{"compound": "ScTaO4", "space_group": "Pnc2", "method": "PBEsol", "unit cell dimension a [Å]": 5.124, "unit-cell edge length b [Å]": 4.772, "cell length c [Å]": 5.665, "ρ [g/cm³]": 6.950, "nearest-neighbor distance averaged over all atoms [Å]": 1.949, "minimum first-shell coordination distance d_min of O [Å]": 1.915}
{"compound": "NaCl (common salt)", "method": "r2SCAN", "remark": "doubtful; without LO-TO splitting", "highest-frequency Γ mode without LO–TO splitting [cm⁻¹]": 192, "measured": "NaCl (Fm-3m): highest zone-centre phonon = 164 cm⁻¹ (film, far-infrared transmission)"}
{"compound": "SiC7", "space_group": "P-43m, no. 215", "method": "PBE", "calculated direct band gap [eV]": 2.896}
{"compound": "NaSc2FeO6", "space_group": "R-3, no. 148", "method": "r2SCAN", "volume [Å³/atom]": 11.4}
{"compound": "TiNb2CN2", "space_group": "P3m1, no. 156", "method": "PET-OMAD-S (machine-learned potential)", "G_VRH [GPa]": 140.0, "E_VRH [GPa]": 359.9, "second-order elastic constant C11 [GPa]": 461.7, "second-order elastic constant C12 [GPa]": 156.4, "second-order elastic constant C13 [GPa]": 216.5, "second-order elastic constant C33 [GPa]": 417.5}
{"compound": "L10 AuCu", "space_group": "P4/mmm", "method": "PBEsol", "volume [Å³/atom]": 14.2, "measured": "volume = 14.39 Å³/atom (diffraction)"}
{"compound": "Lu2Pd2Cd", "space_group": "P4/mbm", "method": "r2SCAN", "volume [Å³/atom]": 20.9}
{"compound": "HfTaC2", "space_group": "P2/m, no. 10", "system": "P4/mmm atomic arrangement", "method": "PET-MAD-S 1.6 (machine-learned potential)", "volume [Å³/atom]": 11.7}